tetragonal RhAgIr6 in P4/mmm was studied in optB88-vdW, where its density of states within about 0.2 eV of the Fermi level equals 1.355 states/eV per atom.

Within PET-OMAD-S+D3(BJ) (machine-learned potential), triclinic C24H18N6 in P-1 is found to have a volume of 9.7 Å³/atom. When it is measured, the volume is 10.20 Å³/atom (298 K, diffraction).

Sn2PtS3Se3 in P3m1 was studied in optPBE-vdW, where its volume equals 24.3 Å³/atom.

monoclinic Mg6S4SeTe in Cm was studied in r2SCAN, where its mean electron effective mass equals 0.27 m_e.

Within r2SCAN, PbSi6CGe6 in Cm (-1% biaxial strain in the (001) plane) is found to have an energy relative to the unstrained cell of 2.505 meV/atom and a mean in-plane stress, positive in tension of -1.927 GPa.

Mn3Nb2Ru3 in Cmmm was studied in PBEsol, where its density of states within about 0.2 eV of the Fermi level equals 0.598 states/eV per atom, its spin polarisation near the Fermi level equals 50.40 % and its largest spin moment on one atom equals 3.097 μB.

Within SevenNet-0 (machine-learned potential), hexagonal Y3CoAl3Si2 in P-62m (+4.5% [0001]/[1-100] shear strain) is found to have an energy relative to the unstrained cell of 4.523 meV/atom and a shear stress of 1.722 GPa.

Ti5Ni3Pd3Al in Imm2 (at 9 GPa) was studied in r2SCAN, where its longest distance from Al to its first shell of neighbours equals 2.540 Å and its change in volume equals -4.939 %.

trigonal Nb2MoSe4Te2 in P3m1 (uniaxial strain ∥ [1-100]: -1.5%, transverse dimensions constant) was studied in r2SCAN+rVV10, where its density of states within about 0.2 eV of the Fermi level equals 0.746 states/eV per atom, its energy relative to the unstrained cell equals 2.708 meV/atom and its uniaxial stress, positive in tension equals -2.141 GPa.

monoclinic Fe2Ni4SeS3 in Cm was studied in r2SCAN+rVV10, where its density of states within about 0.2 eV of the Fermi level equals 0.530 states/eV per atom.

MgHf2Ni4Al in P-31m was studied in PET-OMat-S (machine-learned potential), where its transverse speed of sound in a polycrystal equals 2.438 km/s and its elastic Debye temperature equals 331.4 K.

Within B1WC, trigonal Cs2MnF6 in P-3m1 (biaxially strained by +1% in the (0001) plane) is found to have a net magnetic moment of 0.33 μB/atom.

Within PET-OMAD-S+D3(BJ) (machine-learned potential), monoclinic C2H6Cd in P21/c (pressure: 6 GPa) (remark: doubtful: it relaxed to a cell whose proportions differ from the given one's by over 8%) is found to have a volume of 7.3 Å³/atom. As measured, C2H6Cd (P21/c) at ambient pressure has a volume of 11.16 Å³/atom (150 K, diffraction).

Within WC, MoBiF6 in R-3 is found to have a net magnetic moment of 0.38 μB/atom.

Within HSE06, tetragonal Al5PBi2Sb2 in I-4m2 is found to have a calculated band gap of 0.95 eV.

Ac2SeTeBr2 in P-3m1 was studied in PBEsol (remark: without LO-TO splitting), where its highest zone-center phonon frequency equals 185 cm-1.

Within GFN1-xTB (tight binding), orthorhombic In5PAs4 in Imm2 (biaxially strained by +2.25% in the (100) plane) is found to have an energy relative to the unstrained cell of 7.116 meV/atom and a mean in-plane stress, positive in tension of 1.854 GPa.

Within revTPSS, TiCu2Al in P63/mmc (-1.5% biaxial strain in the (0001) plane) is found to have a density of states within about 0.2 eV of the Fermi level of 0.447 states/eV per atom.

cubic KRbU2O6 in Fm-3m (+2% uniaxial deformation along [111]) was studied in PBEsol, where its lattice constant a equals 8.613 Å, its density equals 7.245 g/cm³, its mean distance to the nearest neighbour equals 2.326 Å, its shortest distance from Rb to its first shell of neighbours equals 3.018 Å, its longest distance from Rb to its first shell of neighbours equals 3.072 Å and its mean transverse strain equals -0.672 %.

orthorhombic AgCd2GaO4 in Ama2 was studied in BLYP (remark: doubtful: it includes the strain energy of another functional's geometry), where its formation energy equals -1.08 eV/atom.

Within r2SCAN+rVV10, hexagonal SnTe2 in P63mc (biaxially strained by -3% in the (0001) plane) is found to have a volume of 31.7 Å³/atom.

trigonal Ga3BN2P2 in P3m1 (constrained to the Al3BN2P2 lattice) was studied in HSE06, where its calculated band gap equals 0.00 eV.

trigonal La2Cu6Al in P-3m1 was studied in PET-MAD-S 1.6 (machine-learned potential), where its volume equals 17.2 Å³/atom.

Within PET-OMat-S (machine-learned potential), tetragonal V8Co in I4/mmm is found to have a shear modulus (Hill average) of 41.89 GPa, a Young's modulus (Hill average) of 116.8 GPa, an elastic constant C11 of 288.2 GPa, an elastic constant C12 of 126.6 GPa, an elastic constant C13 of 139.8 GPa and an elastic constant C33 of 275.2 GPa.

NbTa8 in I4/mmm (on the lattice of NbW8) was studied in OFR2, where its density of states within about 0.2 eV of the Fermi level equals 1.190 states/eV per atom.

Within HSE06+D3(BJ), orthorhombic Lu2S3 in Pnma is found to have an onset of strong absorption (10 per μm) of 2.754 eV, a reflectance at 589 nm of 26.72 %, a refractive index at 589 nm of 3.139, a refractive index at 193 nm of 2.922 and an extinction coefficient at 193 nm of 2.255.

Within r2SCAN, tetragonal Pb4SSe2Te in P4/mmm is found to have a volume of 30.3 Å³/atom.

monoclinic Mg2Cd2HgTe5 in Cm (biaxially strained by +2% in the (001) plane) was studied in r2SCAN, where its hole mass (harmonic mean over directions) equals 0.303 m_e, its energy relative to the unstrained cell equals 4.044 meV/atom and its mean in-plane stress, positive in tension equals 0.959 GPa.

tetragonal CrB in I41/amd (at 10 GPa) was studied in vdW-DF3-opt1, where its density of states within about 0.2 eV of the Fermi level equals 0.500 states/eV per atom.

Within PBEsol, trigonal CoPt in P-3m1 is found to have a density of states within about 0.2 eV of the Fermi level of 0.717 states/eV per atom, a mean Fermi velocity of 4.855 10⁵ m/s, a spin polarisation near the Fermi level of -45.07 %, a largest spin moment on one atom of 1.840 μB and an orbital moment of the most magnetic element of 0.081 μB. Experimentally, CoPt (P4/mmm) has an ordered moment of 1.7 μB (powder, for Co, neutron diffraction).

Within HSE06, BaNiGe2 in Cmcm (on the lattice of CaNiGe2) is found to have a density of states within about 0.2 eV of the Fermi level of 0.408 states/eV per atom.

Within PBEsol, tetragonal RbKMgSnTe4 in P4222 is found to have a mean electron effective mass of 0.24 m_e.